First-principles data

Formula  Space group  Case  expt.  Functional  Remark  Result
zinc zirconium titanium oxide (Zn₂ZrTiO₆)  C2/m, no. 12  -  -  r2SCAN+D3(BJ)  -  effective mass of electrons 1.27 m_0
WMoSSe₃  P3m1, no. 156  neutral S on the W site, 24-atom cell  -  LDA  -  computed energy separation between the highest filled and lowest empty states 0.000 eV
Zr₃Te₂S  R32, no. 155  neutral Te vacancy, 24-atom cell, from the pure elements  -  GGA-PBE  doubtful: the reference from which the result counts may be unsound  formation energy E_f 3.61 eV
Sb₄S₃Te₃  Cm, no. 8  -  -  r²SCAN  doubtful  effective mass of electrons 0.20 m_0
indium aluminum selenide (InAlSe₂)  -  isolated sheet  -  revPBE+D3(BJ)  doubtful  E_vac − E_VBM 5.95 eV
W₃GeSi₅ (001) surface  C2, no. 5  13.3 Å film  -  LDA  doubtful: it includes the strain energy of another functional's geometry  E_surf 2.26 J/m²
hafnium titanium oxide (HfTiO₄)  P2/c, no. 13  -  HfTiO4 (orthorhombic alpha-PbO2 type, disordered, Pbcn): formation enthalpy = -2034 kJ/mol (powder, 298 K, oxide-melt solution calorimetry with tabulated oxide enthalpies)  GGA-PBE  -  E_f -3.31 eV/atom
W2Mo  Cmmm  -  -  PET-MAD-S 1.6 (machine-learned potential)  -  E_f -0.01 eV/atom
Rb₂SiF₆ (110) surface  Fm3̄m, no. 225  12.2 Å film  -  r²SCAN  -  E_vac − E_VBM 8.51 eV
MnAsPO₆  P312, no. 149  -  -  MACE-MPA-0 (machine-learned potential)  -  B_0 144 GPa
Sc2MnSe4  Fd-3m  neutral Sc vacancy, 28-atom cell  -  GGA-PBE  -  cell spin magnetic moment 17 μB; maximum atom-resolved spin moment 4.114 μB
Mg₃NP (100) surface  Pnma, no. 62  5.9 Å film  -  GGA-PBE  -  mean distance to the closest neighbouring atom 2.131 Å; slab thickness between the outermost nuclei 4.710 Å; smallest interatomic separation 1.998 Å
orthorhombic GdScO₃ (100) surface  -  5.8 Å film  -  GGA-PBE  -  maximum atom-resolved spin moment 6.759 μB
titanium niobium nitride (Ti₂NbN₃)  P1̄, no. 2  neutral Ti vacancy (site 1 of 2), 24-atom cell, from the pure elements  -  MACE-MPA-0 (machine-learned potential)  -  formation energy E_f 3.18 eV
6H-SiC  P63mc  -  a = 3.08, c = 15.07 Å (moissanite, 6 formula units per cell)  GGA-PBE  -  cell length a 3.101 Å; c-axis length 15.22 Å
titanium tin selenide (TiSnSe₄)  -  Bi substituting for Se (next to 1 Sn and 2 Ti) in a sheet, 12.5% Bi  -  r²SCAN  -  density of states N(E) averaged over approximately E_F ± 0.4 eV 0.262 states/eV per atom
tetragonal BaWO₄  -  -  a = 5.64, c = 12.7 Å (tetragonal), density = 6.4 g/cm³ (tetragonal)  GGA-PBE  -  cell length a 5.696 Å; c-axis length 12.90 Å; theoretical density 6.111 g/cc; mean distance to the closest neighbouring atom 1.959 Å; avg. distance from W to its 4 NNs 1.794 Å
zirconium titanium nitride (ZrTi₂N₃)  I4/mmm, no. 139  neutral Zr vacancy, 30-atom cell  -  AM05  -  density of states N(E) averaged over approximately E_F ± 0.4 eV 0.343 states/eV per atom
low kalsilite (KAlSiO₄)  -  neutral Al vacancy, 42-atom cell, from the pure elements  -  r²SCAN  doubtful: it includes the strain energy of another functional's geometry  formation energy E_f 14.18 eV
TiMoS₃Se  P3m1, no. 156  neutral Se on the S site (site 2 of 3), 24-atom cell, from the pure elements  -  PET-OMAD-S (machine-learned potential)  doubtful: it includes the strain energy of another functional's geometry  formation energy E_f 0.25 eV
Sc3InN4  I4/mmm  -  -  GGA-PBE  -  computed largest spacing between adjacent energy levels near the Fermi level 0.664 eV; computed energy separation between the highest filled and lowest empty states 0.664 eV
CaSb2  Cmcm  -  -  GGA-PBEsol  -  E_f -0.66 eV/atom
antiperovskite Sc₃AlC  -  neutral C on the Al site, 40-atom cell  -  LAK  -  density of states N(E) averaged over approximately E_F ± 0.4 eV 0.218 states/eV per atom
Cd₂SeTe  P3m1, no. 156  -  -  GGA-PBE  -  volume 32.7 Å³ per atom